Simulation summary

Calculations on tetragonal Mg$_4$RhZn (space group #123) with HSE06 hybrid DFT yield a computed band gap of 0.00 eV.

With HSE06 hybrid DFT, we obtain for tetragonal Sc$_3$Pt$_2$Zn (space group #123) a lowest optical phonon at the zone centre (negative if imaginary) of 71.48 cm⁻¹.

Calculations on orthorhombic MgYNO (space group #26) (fixed MgLaNO cell) with GGA-PBEsol yield a computed band gap of 1.53 eV.

With GGA-PBEsol, we obtain for tetragonal KAgC$_2$ (space group #123) ((110) plane strained biaxially by -2.25%, remaining dimensions unchanged) a computed band gap of 2.11 eV.

With rVV10, we obtain for monoclinic ZrTe$_2$S (space group #11) (fixed TiTe$_2$S cell) a computed band gap of 0.00 eV.

With HSE06 hybrid DFT, we obtain for hexagonal NaAcSbH (space group #187) a computed band gap of 1.22 eV.

Calculations on tetragonal CuHg$_2$GaTe$_4$ (space group #82) with DFT-LDA (remark: doubtful: it includes the strain energy of another functional's geometry) yield a formation energy of -0.19 eV per atom.

With HSE06 hybrid DFT, we obtain for tetragonal Sr$_2$Zn (space group #140) a density of states within about 0.2 eV of the Fermi level of 0.829 states/eV per atom.

With PET-OMAD-S (machine-learned potential), we obtain for triclinic Cu$_2$HgBr$_3$I (space group #1) a volume of 28.2 Å³ per atom.

Calculations on orthorhombic GaAlS$_3$ (space group #36) with r²SCAN+D3(BJ) yield a formation energy of -1.11 eV per atom.

With r2SCAN meta-GGA, we obtain for cubic Zr$_2$NiAg (space group #225) a volume of 18.3 Å³ per atom.

With GGA-PBEsol, we obtain for trigonal BaCa$_2$Br$_6$ (space group #162) (uniaxial [0001] strain of -1.2%) a volume of 35.5 Å³ per atom.

With r²SCAN-L, we obtain for rhombohedral Pb$_3$MgSnS$_5$ (space group #160) a formation energy of -0.79 eV per atom.

With r2SCAN meta-GGA, we obtain for InS (space group Pnnm) (-3% biaxial strain in the (010) plane) a computed band gap of 1.41 eV. Experiment gives unstrained InS (Pnnm) a band gap of 1.9 eV (single crystal, 300 K, optical measurements).

Calculations on monoclinic Hg$_2$Sn$_2$Bi$_3$As (space group #5) with TASK yield a density of states within about 0.4 eV of the Fermi level of 0.089 states/eV per atom.

Calculations on lonsdaleite elemental silicon ((10$\bar{1}$0) biaxial strain, ε = +3%) with PET-OMAD-S (machine-learned potential) yield a volume of 20.9 Å³ per atom. Experimentally, unstrained Si (Fd-3m) has a volume of 20.02 Å³/atom (300 K, diffraction).